| Crystal | Symmetry | Case | Theory | Remark | Result | experiment |
|---|---|---|---|---|---|---|
| Ge1 Se4 Sn1 | P2/m, no. 10 | isolated sheet, 2-layer | PBE+D3(BJ) | - | cleavage energy 0.38 J/m2 | - |
| (100) Al1 B2 N2 P1 surface | Imm2, no. 44 | 6.7 Å thick layer | GGA-PBEsol | - | ionization potential 4.19 eV | - |
| Sc3PO7 | R3m | F substituting for O (4-fold site), 14.3% F | GGA-PBEsol | - | net spin moment of the cell 1 μB; largest spin moment on one atom 0.149 μB | - |
| MoN | P63/mmc | - | revPBE | - | density of states within about 0.4 eV of the Fermi level 0.419 states/eV per atom | - |
| 3R-molybdenum(IV) sulfide | R3m, no. 160 | isolated sheet, 4-layer | PBE+D3(BJ) | - | hole mass (harmonic mean over directions) 0.688 m_e | - |
| (11-20) L11 PtAg surface | R-3m, no. 166 | 9.7 Å thick layer | GGA-PBE | - | calculated band gap 0.00 eV | - |
| (110) zinc-blende cadmium(II) oxide surface | - | 7.1 Å thick layer | r²SCAN | - | ionization potential 5.86 eV | - |
| Ge1 Ni1 Pt1 Si1 | - | (010)-oriented slab, thickness ≈ 12 Å, Pd substituted for the outermost Pt | WC | - | work function 4.37 eV | - |
| w-BN | P63mc | - | mBJ | - | calculated widest gap near the Fermi level 6.706 eV; calculated gap between filled and empty levels 6.706 eV | BN (phase not stated): band gap = 6.0 eV |
| Sc3In2N5 | C2/m | - | SevenNet-0 (machine-learned potential) | - | bulk modulus 182 GPa | - |
| AlBN2 | Cm | (010) surface, 8.1 Å film | LDA | - | calculated band gap 2.09 eV | - |
| barium selenite | P2_1/m, no. 11 | - | GGA-PBEsol | - | highest zone-centre vibration of the computed cell 780.6 cm⁻¹ | - |
| Se6 Sn1 Ti1 Zr1 | Cm, no. 8 | isolated sheet, 2-layer | r2SCAN+rVV10 | - | calculated band gap 0.38 eV | - |
| Cd2ZnSSe2 | I-4m2 | (100) surface, 8.4 Å film | HSE06@PBE | - | electron affinity 3.97 eV | - |
| germanium oxide | P6_3/mmc, no. 194 | - | SevenNet-0 (machine-learned potential) | - | volume 21.3 Å³/atom | GeO2 (P42/mnm): volume = 9.22 Å³/atom (diffraction) |
| In1 N3 Sc2 | I4/mmm, no. 139 | neutral In-site vacancy, simulation box of 30 atoms | GGA-PBEsol | doubtful | net spin moment of the cell 0.445 μB; largest spin moment on one atom 0.041 μB | - |
| cubic BaCl2 | Fm-3m | (111) surface, 17.1 Å film | GGA-PBE | - | surface energy 0.17 J/m2 | - |
| As1 Ga2 In1 P2 | Cm, no. 8 | neutral In-site vacancy, simulation box of 36 atoms | r²SCAN | - | mean outward shift of the defect site's first shell of neighbours -0.171 Å; largest shift of a host atom 0.225 Å | - |
| Br4 Ca1 Cd1 | P2/m, no. 10 | isolated sheet, 3-layer | HSE06@PBE | - | ionization potential 8.13 eV | - |
| Nb1 O8 Sn1 V2 | Immm, no. 71 | - | PET-OMat-S (machine-learned potential) | - | elastic Debye temperature 602.5 K | - |
| Mo1 N2 Ta1 | P3, no. 143 | neutral Ta-site vacancy (6-fold site), simulation box of 36 atoms | GGA-PBEsol | - | density of states within about 0.4 eV of the Fermi level 0.364 states/eV per atom | - |
| ε-gallium(II) selenide | - | Ga-site Cd (site 1 of 2), on 1 of 16 sublattice sites | r2SCANh | - | calculated widest gap near the Fermi level 1.026 eV; calculated gap between filled and empty levels 0.000 eV | undoped GaSe (P-6m2): band gap = 2.03 eV (300 K, quoted from Bube 1960) |
| Mg1 Mn1 O8 Rh4 | F-43m, no. 216 | - | MACE-MPA-0 (machine-learned potential) | - | bulk modulus 165 GPa | - |
| alpha-stannous oxide | - | isolated sheet, 2-layer | LDA | - | cleavage energy 0.49 J/m2 | - |
| (001) Ruddlesden-Popper Ba2ZrO4 surface | - | 6.7 Å thick layer | HSE06@PBE | - | calculated smallest direct gap 4.095 eV | - |
| Li4 S1 Se1 | P4/mmm, no. 123 | - | PBE+D3(BJ) | doubtful: it includes the strain energy of another functional's geometry | energy of mixing from Li2Se and Li2S in the Fm-3m structure 6.901 meV/atom | - |
| Al1 Mg1 | P2/m, no. 10 | Mg-site Li (13-fold site), dopant: Li, 8.33% | GGA-PBEsol | - | density of states within about 0.4 eV of the Fermi level 0.400 states/eV per atom | - |
| Ga4AlSb2As3 | Cm | - | r²SCAN | - | electron effective mass 0.05 m_e | - |
| RuCoNiAl | F-43m | neutral Al vacancy, 32-atom cell | GGA-PBEsol | - | mean outward shift of the defect site's first shell of neighbours -0.223 Å; largest shift of a host atom 0.340 Å | - |
| Cu1 K1 Mn1 S2 | I-4m2, no. 119 | - | GGA-PBEsol | - | volume 19.7 Å³/atom | - |
| (100) tetragonal copper cadmium germanium selenide surface | - | 14.3 Å thick layer | HSE | - | electron affinity 4.75 eV | - |
| Al1 As1 Ga1 Sb1 | Pmm2, no. 25 | - | GW (G₀W₀@PBE) | - | calculated band gap 0.61 eV | - |